When Cu₂TaNbS₆ (#26) is calculated with DFT-PBE, the electron effective mass is 1.06 m_e.
When Ta₂Nb₃C₂N₃ (#38) is calculated with DFT (r2SCAN), the formation energy is -0.9 eV per atom.
When ε-FeSi-type NiSi (+1% biaxial strain parallel to (001)) is calculated with DFT (LDA), the mean atomic volume is 11 Å³ per atom. In experiments on unstrained NiSi (Pnma), the volume is 12.10 Å³/atom (diffraction).
We ran hybrid DFT (HSE06) on CdHgTe₂ (#156) (1 GPa) and found that its calculated lowest direct band-gap energy E_dir is 0.524 eV.
We ran DFT-PBEsol on C15 ZrZn₂ (#227) and found that its DOS within ~0.2 eV of EF is 1.266 states/eV per atom.
When Al₃B₃N₄P₂ (#38) is calculated with PBE+D3(BJ), the cell parameter a is 6.703 Å, the cell parameter along the b axis is 2.875 Å, the unit-cell edge length c is 16.83 Å, the mass per unit volume is 2.369 g/cm3 and the ⟨dNN⟩ is 1.646 Å.
When ZrMo₃Te₈ (#6) is calculated with DFT (r2SCAN) (remark: doubtful: it includes the strain energy of another functional's geometry), the formation energy is -0.4 eV per atom.
When a 2D sheet of BiSbSeTe₂ is calculated with DFT-PBE, the average in-plane Young's modulus Y2D is 56.41 N/m.